{"compound": "Cd2Mg3S2Te3", "space_group": "No. 160", "system": "+2% biaxial strain parallel to (0001)", "method": "HSE", "remark": "without LO-TO splitting", "highest zone-center phonon frequency [cm-1]": 307}
{"compound": "stannite Cu2HgSnS4", "system": "+2% uniaxial deformation along [110]", "method": "r²SCAN", "remark": "without LO-TO splitting", "highest zone-center phonon frequency [cm-1]": 340}
{"compound": "Li3TeH", "space_group": "No. 221", "method": "LDA", "remark": "without LO-TO splitting", "highest zone-center phonon frequency [cm-1]": 758}
{"compound": "NbCu", "space_group": "No. 123", "method": "LDA", "remark": "without LO-TO splitting", "highest zone-center phonon frequency [cm-1]": 244}
{"compound": "B8 AlAs", "system": "-1% uniaxial deformation along [0001]", "lab value": "unstrained AlAs (zinc blende, F-43m): highest zone-centre phonon 363 cm⁻¹ (Raman)", "method": "HSE", "remark": "without LO-TO splitting", "highest zone-center phonon frequency [cm-1]": 423}
{"compound": "Ti5Re3", "space_group": "No. 123", "method": "PET-MAD-S 1.6 (machine-learned potential)", "remark": "without LO-TO splitting", "highest zone-center phonon frequency [cm-1]": 320}
{"compound": "ZrSe3", "space_group": "P21/m", "lab value": "highest zone-centre phonon 302 cm⁻¹ (ZrSe3 type, Ag mode, Se-Se pair stretch, Raman)", "method": "rVV10", "remark": "without LO-TO splitting", "highest zone-center phonon frequency [cm-1]": 273}
{"compound": "Ti6InPb", "space_group": "Pm-3", "method": "GGA-PBEsol", "remark": "without LO-TO splitting", "highest zone-center phonon frequency [cm-1]": 313}